[r2SCAN-L] MgCdSe2 in Cm, monoclinic: volume per atom = 27.5 A^3/atom
[HSE06 hybrid DFT] PbZnSeTe in R3m, rhombohedral: volume per atom = 33.9 A^3/atom
[r2SCAN meta-GGA] Cu2In2Sn in P-3m1, trigonal: volume per atom = 20.1 A^3/atom
[HISS] AsTe2 in C2/m: volume per atom = 29.2 A^3/atom
[GGA-PBEsol] KTlS in P3m1: volume per atom = 30.7 A^3/atom
[r2SCAN meta-GGA] Zn2Sn2SeTe3 in R3m, rhombohedral: volume per atom = 26.3 A^3/atom
[r2SCAN meta-GGA] KCu3S2 in P-3m1: volume per atom = 23.2 A^3/atom [lab value: KCu3S2 (C2/m): volume 18.23 Å³/atom (diffraction)]
[PBEsol+U] Au2InGaTe4 in I-4, at 8 GPa: volume per atom = 27.7 A^3/atom
[PET-MAD-S 1.6 (machine-learned potential)] InGa2AlSb2As2 in Amm2, orthorhombic: volume per atom = 27.3 A^3/atom
[HSE06 hybrid DFT] TiPdNiAu in I-4m2, tetragonal: volume per atom = 14.3 A^3/atom
[Stillinger-Weber (force field)] zinc-blende CdTe in F-43m, -1% biaxial strain in the (111) plane: volume per atom = 33.5 A^3/atom [lab value: unstrained CdTe (F-43m): volume 34.01 Å³/atom (diffraction)]
[HISS] Zr2CuAs4 in P-4m2, tetragonal, -0.75% biaxial strain parallel to (001): volume per atom = 18.2 A^3/atom
[PET-OMat-S (machine-learned potential)] MgZrIrIn in F-43m, cubic, uniaxial strain ε = +1.5% along [110]: volume per atom = 18.3 A^3/atom
[HSEsol] RuCuBi2O6 in R3, rhombohedral (remark: not the ground state; doubtful): volume per atom = 12.9 A^3/atom
[HSE06 hybrid DFT] CdSb2 in P-3m1, trigonal: volume per atom = 28.2 A^3/atom
[HSE06 hybrid DFT] Sn5Ge2Si3 in R3m, rhombohedral, P = 2 GPa: volume per atom = 27.0 A^3/atom
[optB86b-vdW] Al4PAsSb2 in R3m, rhombohedral: volume per atom = 25.7 A^3/atom
[r2SCAN meta-GGA] PbMoSe4 in I41/a: volume per atom = 29.3 A^3/atom
[r2SCAN meta-GGA] Pd3PtAg2S6 in P-3m1, at 4 GPa: volume per atom = 17.6 A^3/atom
[r2SCAN+SOC] CsAgAsCl6 in C2, monoclinic: volume per atom = 33.8 A^3/atom
[r2SCAN meta-GGA] AgSn in Cmcm, orthorhombic: volume per atom = 22.1 A^3/atom
[PBEsol0+SOC] Zn2Si2PSb3 in C2, monoclinic: volume per atom = 24.4 A^3/atom
[GGA-PBEsol] TiNb2TaC4 in Pmmm, orthorhombic: volume per atom = 10.7 A^3/atom
[rev-vdW-DF2] BaScNi2Si2 in P4mm, tetragonal: volume per atom = 19.9 A^3/atom